Simulation summary

MoAlSi [Fdd2, no. 43]; HSE (remark: without LO-TO splitting); highest zone-center phonon frequency 457 cm⁻¹
FrPdH [Cmcm, no. 63]; optB88-vdW; calculated smallest direct gap 0.965 eV
Mg2Cd2ZnS5 [I-4m2, no. 119]; MVS; mean electron effective mass 0.26 electron masses
Pd2Co3In3 [P-62m, no. 189]; r²SCAN; formation energy 0.00 eV per atom
Cs2AgTaSe4 [Fddd, no. 70], uniaxial strain ∥ [010]: +2%, transverse dimensions constant; GGA-PBEsol; mean distance to the nearest neighbour 2.748 Å; shortest distance from Ag to its first shell of neighbours 2.618 Å; longest distance from Ag to its first shell of neighbours 2.618 Å
ScIr2In [Fm-3m, no. 225]; GGA-PBEsol; electron-phonon coupling constant λ 0.052; electrons' mean free path at 300 K 63.77 nm
VZnGa2 [P4/mmm, no. 123]; HSE; net magnetic moment 0.40 μB per atom
PdCo8 [I4/mmm], +1% biaxial strain in the (001) plane; r2SCAN+rVV10; calculated band gap 0.00 eV
Ba2SrRe2O8 [R-3m]; HSE (remark: not the ground state); formation energy -2.12 eV per atom
zinc-blende CdSe [F-43m, no. 216], +1.5% strain applied along the [110] axis; r²SCAN (remark: without LO-TO splitting); highest zone-center phonon frequency 163 cm⁻¹ [experiment: unstrained CdSe (zincblende, F-43m): zone-centre TO phonon = 169 cm⁻¹ (300 K)]
Ga3B3As4Sb2 [P3m1, no. 156]; PET-OMat-S (machine-learned potential); volume 20.3 Å³ per atom
Zn3CoN [P4/mmm], +1% uniaxial strain along [001]; LAK; density of states within about 0.2 eV of the Fermi level 0.301 states/eV per atom; spin polarisation near the Fermi level -19.50 %; largest spin moment on one atom 1.186 μB
RbCu4S3 [P4/mmm, no. 123]; GGA-PBEsol; resistivity at 300 K 67.1 μΩ cm
Ag3VTe4 [P-43m, no. 215], (110)-plane biaxial strain: +2%; HSE; volume 35.0 Å³ per atom
K2PbSnSb2 [P3m1, no. 156]; GGA-PBEsol; lowest optical phonon at the zone centre (negative if imaginary) 29.31 cm⁻¹
MgSn2S3 [I4/mmm, no. 139]; LDA (remark: without LO-TO splitting); highest zone-center phonon frequency 318 cm⁻¹
Mg2CdZnO4 [Cm]; LDA (remark: doubtful: it includes the strain energy of another functional's geometry); formation energy -2.03 eV per atom
Gd2Si2O7 [C2/m], at 20 GPa; BEEF-vdW; volume 11.8 Å³ per atom [experiment: Gd2Si2O7 (P-1) at ambient pressure: volume = 12.29 Å³/atom (diffraction)]
AgAlS2 [P3m1]; r2SCAN+D3(BJ) (remark: without LO-TO splitting); highest zone-center phonon frequency 454 cm⁻¹
LaLuY2O6 [Pm], -1% uniaxial strain along [100]; r²SCAN; calculated band gap 4.41 eV
Na2InNbO4 [I-42m, no. 121]; GGA-PBEsol; formation energy -1.94 eV per atom
MgGeP2 [I-42d, no. 122]; PBEsol+D3(BJ); volume 21.5 Å³ per atom
Ta3Mo3Pt2 [R32, no. 155]; SG4; volume 16.1 Å³ per atom
Mg2Si2P3Bi [C2, no. 5]; MS1 (remark: doubtful); hole mass (harmonic mean over directions) 0.323 m_e
Cu4SSeTe2 [P3m1, no. 156], (10-10)-plane biaxial strain: +2%; HSE; calculated band gap 0.00 eV
CoSn [P63/mmc]; SOGGA; density of states within about 0.2 eV of the Fermi level 0.975 states/eV per atom; mean Fermi velocity 3.197 10⁵ m/s
Si2GeSn [Cm, no. 8]; r²SCAN; volume 25.0 Å³ per atom
cooperite (PtS), +1% strain applied along the [100] axis; LDA; energy relative to the unstrained cell 0.865 meV/atom; uniaxial stress, positive in tension 1.560 GPa
MgPd5Te [P4/mmm, no. 123]; LAK; volume 18.3 Å³ per atom
PdPt2As2 [R-3m, no. 166]; MS1; volume 17.0 Å³ per atom
Mg2Cd3Se2S3 [Cm, no. 8]; AM05; calculated band gap 1.54 eV
Sc2SbAsSe6 [Pm]; HSE; calculated band gap 1.10 eV